Calculated properties

[hybrid DFT (HSE06)] beta-germanium nitride: theoretical min. direct gap = 3.62 eV, theoretical E_g^SOC = 3.62 eV
[hybrid DFT (HSE06)] sodium yttrium sulfate (C2/m, no. 12): theoretical min. direct gap = 7.10 eV
[hybrid DFT (HSE06)] eulytite (bismuth orthosilicate): theoretical min. direct gap = 5.39 eV, theoretical E_g^SOC = 4.72 eV; vs experimental value: optical gap = 4.35 eV (single crystal, transmission cut-off wavelength)
[r2SCANh] Hg₂GeTe₄ (I-4, no. 82): theoretical min. direct gap = 0.92 eV, theoretical E_g^SOC = 0.65 eV, theoretical density = 6.99 g/cm3, ΔE vs. competing phases = -10 meV atom⁻¹; vs experimental value: band gap = 0.4 eV (polycrystal, Goldsmid-Sharp estimate from the measured Seebeck maximum)
[hybrid DFT (HSE06)] La₂Pd₂O₇ (lanthanum palladium oxide) (Fd-3m, no. 227): theoretical min. direct gap = 2.53 eV
[hybrid DFT (HSE06)] Ag2In2Te3S (C2): theoretical min. direct gap = 1.06 eV, theoretical E_g^SOC = 0.91 eV
[hybrid DFT (HSE06)] indium phosphide: theoretical min. direct gap = 1.42 eV, theoretical E_g^SOC = 1.39 eV; vs experimental value: band gap = 1.42 eV (zincblende), band gap = 1.35 eV (300 K)
[DFT (r2SCAN)] CaBi7Ti6O23(OH) (P1), no spin: theoretical min. direct gap = 2.92 eV